Calculated properties

revTPSS gives GeSb2Se4 (space group #160) (remark: doubtful: it includes the strain energy of another functional's geometry) a ΔEf of -0.3 eV/atom. r2SCAN+SOC predicts that ordered Hf0.5Zr0.5C (space group #123) has a ΔEf of -1.1 eV/atom. MACE-MPA-0 (machine-learned potential) predicts that NbSnSe3S (space group Pm) (remark: doubtful: it includes the strain energy of another functional's geometry) has a ΔEf of -0.6 eV/atom. DFT (LDA) gives ScAlO3 (space group R3c) (remark: doubtful: it includes the strain energy of another functional's geometry) a ΔEf of -3.7 eV/atom. DFT (LDA) gives Pb4SSeTe2 (space group R3m) a ΔEf of -0.5 eV/atom. SevenNet-0 (machine-learned potential) predicts that GeSiTi (space group #43) has a ΔEf of -0.5 eV/atom. DFT-PBE predicts that Au3Mo2Pt3 (space group #99) has a ΔEf of 0.2 eV/atom. DFT-PBEsol predicts that NbP (space group I41md) has a ΔEf of -1.1 eV/atom. DFT-PBE predicts that wurtzite SiGe (space group P63mc) has a ΔEf of 0.0 eV/atom. MACE-MPA-0 (machine-learned potential) predicts that Ge4TaW (space group #65) has a ΔEf of -0.1 eV/atom. MACE-MPA-0 (machine-learned potential) predicts that Cu4SO (space group P-43m) has a ΔEf of -0.3 eV/atom. As measured, FeTi (Pm-3m) has a formation enthalpy of -45 kJ/mol, or -0.233 eV per atom (at 298 K, by solution calorimetry). DFT-PBEsol gives FeTi (space group #221) a ΔEf of -0.5 eV/atom. MACE-MPA-0 (machine-learned potential) predicts that HfZr2N3 (space group Pmmn) has a ΔEf of -1.8 eV/atom. DFT-r2SCAN predicts that Pb3SSe4Sn2 (space group #8) has a ΔEf of -0.6 eV/atom. MACE-MPA-0 (machine-learned potential) gives Ag2PbS4Si (space group #39) a ΔEf of -0.3 eV/atom. In experiments on SrCl2 (Fm-3m), the formation enthalpy is -828 kJ/mol (standard enthalpy, from Born-Haber cycle data). PET-OMAD-S+D3(BJ) (machine-learned potential) gives strontium dichloride (space group #58) a ΔEf of -2.6 eV/atom. DFT (LDA) gives Se4SnV (space group #12) (remark: doubtful: it includes the strain energy of another functional's geometry) a ΔEf of -0.4 eV/atom. DFT-PBE predicts that AuCoIn2 (space group #65) has a ΔEf of 0.0 eV/atom. DFT-PBE gives a sheet of SSe5TiW2 a ΔEf of -0.7 eV/atom. PET-OMAD-S+D3(BJ) (machine-learned potential) predicts that Hf3ZrSi4Se4 (space group I4mm) has a ΔEf of -1.2 eV/atom. DFT-PBE predicts that WC-type zirconium monosulfide has a ΔEf of -1.7 eV/atom. DFT-r2SCAN gives Al2GaSb3 (space group #156) (remark: doubtful: it includes the strain energy of another functional's geometry) a ΔEf of -0.2 eV/atom. DFT-PBE predicts that ClNOs2P2 (space group #7) (remark: doubtful: it includes the strain energy of another functional's geometry) has a ΔEf of 0.1 eV/atom. WC gives palladium diphosphide (space group #15) (remark: doubtful: it includes the strain energy of another functional's geometry) a ΔEf of -0.5 eV/atom.